At the LDA level, tetragonal CO2 (carbon dioxide) [P4_2/mnm] (at 1 GPa) shows a lowest ω_opt(Γ) (< 0 if imaginary) of 144.0 cm-1.

At the PET-OMat-S (machine-learned potential) level, tetragonal Ti2IrRhCo2Al2 [P-4m2] shows a K_0 of 187 GPa.

At the PBEsol level, trigonal Co2PtNi3 [P3m1] (-1.2% biaxial strain in the (0001) plane) (remark: doubtful) shows an E_MAE (easy axis > 0) of 0.237 meV/atom and a MCA energy density (+ easy axis, − easy plane) of 3.376 MJ/m³.

At the PBEsol level, VCr [Imma] shows a heat of formation of -0.08 eV/atom.

At the rVV10 level, monoclinic ordered Mg2SI1.5Br0.5 [Cm] (on the lattice of Mg4Se2I3Br) shows a K_0 of 19 GPa.

At the rev-vdW-DF2 level, MoNb2WSe8 [Pmm2] shows an atomic volume of 21.2 Å^3/atom.

At the WC level, tetragonal CoZn6Pd [P4/mmm] (at 20 GPa) shows a density of electronic states g(E) within roughly 0.2 eV on either side of the Fermi level of 0.456 states/eV per atom.

According to HISS, hcp Nb [P63/mmc] has an atomic volume of 18.4 Å^3/atom. In experiments on Nb (Im-3m), the volume is 18.56 Å³/atom (diffraction).